First-principles data

Mo2W (P-3m1) by PBEsol → unit-cell parameter a 4.438 angstrom, unit-cell parameter c 2.720 angstrom, theoretical density 13.45 g/cm³, mean nearest-neighbor separation 2.716 angstrom, shortest bond length from W to its first coordination sphere 2.719 angstrom, first-shell W bond distance (max.) 2.720 angstrom
FeCrNa2F6 (C2/m), biaxially strained by -2% in the (001) plane by PBE → unit-cell parameter a 10.16 angstrom, unit-cell edge length b 3.147 angstrom, unit-cell parameter c 7.606 angstrom, theoretical density 3.659 g/cm³, mean nearest-neighbor separation 2.112 angstrom, shortest bond length from F to its first coordination sphere 1.969 angstrom
CrCuCs4F8 (I4/mcm) by PBE+U → unit-cell parameter a 6.298 angstrom, unit-cell parameter c 29.02 angstrom
AlBP2 (Pm), ε_[001] = +0.5%, uniaxial by PBE → unit-cell parameter a 6.202 angstrom, unit-cell edge length b 3.526 angstrom, unit-cell parameter c 8.891 angstrom, theoretical density 2.556 g/cm³, mean nearest-neighbor separation 2.088 angstrom, shortest bond length from B to its first coordination sphere 1.969 angstrom
VO2 (I4/m) by PBE → unit-cell parameter a 10.15 angstrom, unit-cell parameter c 2.859 angstrom, theoretical density 3.743 g/cm³, mean nearest-neighbor separation 1.858 angstrom, shortest interatomic distance involving V 1.842 angstrom [lab value: a = 8.476, c = 3.824 Å (VO2 (A_H)); VO2 (P21/c): density 4.65 g/cm³]
AuPd (R-3m), biaxially strained by +1.2% in the (10-10) plane by PBEsol → unit-cell parameter a 2.798 angstrom, unit-cell parameter c 13.88 angstrom, theoretical density 15.86 g/cm³, mean nearest-neighbor separation 2.798 angstrom, shortest bond length from Pd to its first coordination sphere 2.798 angstrom, first-shell Pd bond distance (max.) 2.854 angstrom
Bi2HfSrSb4 (P4/mmm), biaxially strained by +2% in the (001) plane by PBEsol → unit-cell parameter a 5.280 angstrom, unit-cell parameter c 7.889 angstrom, theoretical density 8.842 g/cm³, mean nearest-neighbor separation 3.230 angstrom, shortest bond length from Sr to its first coordination sphere 3.443 angstrom, first-shell Sr bond distance (max.) 3.945 angstrom
C15 Al2Sc by PBE → unit-cell parameter a 7.587 angstrom, theoretical density 3.009 g/cm³, mean nearest-neighbor separation 2.837 angstrom [lab value: a = 7.58 Å (Cu2Mg type), density 3.017 g/cm³ (X-ray density)]
Zn4PbSe5 (I4/mmm), at p = 3 GPa by PBE → unit-cell parameter a 3.938 angstrom, unit-cell parameter c 26.87 angstrom, theoretical density 6.882 g/cm³, mean nearest-neighbor separation 2.602 angstrom
Ge3Si3N8 (P-6), at 5 GPa by PBE → unit-cell parameter a 7.820 angstrom, unit-cell parameter c 2.993 angstrom, theoretical density 4.339 g/cm³, mean nearest-neighbor separation 1.763 angstrom, shortest bond length from Si to its first coordination sphere 1.731 angstrom, first-shell Si bond distance (max.) 1.753 angstrom
Ni5Ir2CoSi8 (Pm) by r²SCAN → unit-cell parameter a 7.835 angstrom, unit-cell edge length b 3.280 angstrom, unit-cell parameter c 7.837 angstrom, theoretical density 7.968 g/cm³, mean nearest-neighbor separation 2.288 angstrom, lattice angle β of the conventional cell 95.75 deg
InZr2C MAX phase (P63/mmc) by r²SCAN → unit-cell parameter a 3.364 angstrom, unit-cell parameter c 15.04 angstrom, theoretical density 6.970 g/cm³, mean nearest-neighbor separation 2.523 angstrom [lab value: a = 3.34, c = 14.91 Å (MAX phase), density 7.1 g/cm³]
Si5C3Ge2 (R3m), at p = 2.5 GPa by PBEsol → unit-cell parameter a 3.026 angstrom, unit-cell parameter c 50.13 angstrom, theoretical density 4.032 g/cm³, mean nearest-neighbor separation 2.071 angstrom, shortest bond length from Ge to its first coordination sphere 2.439 angstrom, first-shell Ge bond distance (max.) 3.026 angstrom
Ag2CuSn (Pmm2) by r²SCAN → unit-cell parameter a 4.622 angstrom, unit-cell edge length b 6.010 angstrom, unit-cell parameter c 4.995 angstrom, theoretical density 9.525 g/cm³, mean nearest-neighbor separation 2.839 angstrom, shortest bond length from Cu to its first coordination sphere 2.836 angstrom
Sn2ZnNa6 (C2/m), biaxially strained by +3.6% in the (010) plane by PBEsol → unit-cell parameter a 10.35 angstrom, unit-cell edge length b 5.364 angstrom, unit-cell parameter c 9.571 angstrom, theoretical density 2.784 g/cm³, mean nearest-neighbor separation 3.018 angstrom, shortest bond length from Zn to its first coordination sphere 2.595 angstrom [lab value: Sn2ZnNa6 (C2/m): a = 10.077, b = 5.473, c = 9.316 Å (single crystal, 293 K, single-crystal X-ray diffraction, on the paper's own axes)]
GeSiN2O (Cm) by PBEsol → unit-cell parameter a 5.636 angstrom, unit-cell edge length b 9.110 angstrom, unit-cell parameter c 4.994 angstrom, theoretical density 3.749 g/cm³, mean nearest-neighbor separation 1.712 angstrom, lattice angle β of the conventional cell 90.50 deg